Simulation summary

## ZnCd3Te4 (Amm2), uniaxial [100] strain of +3%
HSE06 results
calculated minimum direct band gap: 1.483 eV
strain-induced change in total energy: 4.070 meV per atom
uniaxial stress (+ tensile, − compressive): 1.284 GPa

## Rb2K2LiF5 (C2/m)
optB88-vdW results
calculated minimum direct band gap: 5.771 eV

## Sr3V2O8 (R-3m), -1.5% biaxial strain in the (10-10) plane
LC-ωPBE results
calculated minimum direct band gap: 11.09 eV
measured: unstrained Sr3V2O8 (R-3m): band gap 3.75 eV (powder, UV-vis diffuse reflectance)

## Hg2Zn2SeTe3 (P3m1), -2.4% equibiaxial strain in (10-10)
HSE06 results
calculated minimum direct band gap: 0.364 eV
strain-induced change in total energy: 9.432 meV per atom
mean in-plane normal stress in the tension-positive convention: -2.032 GPa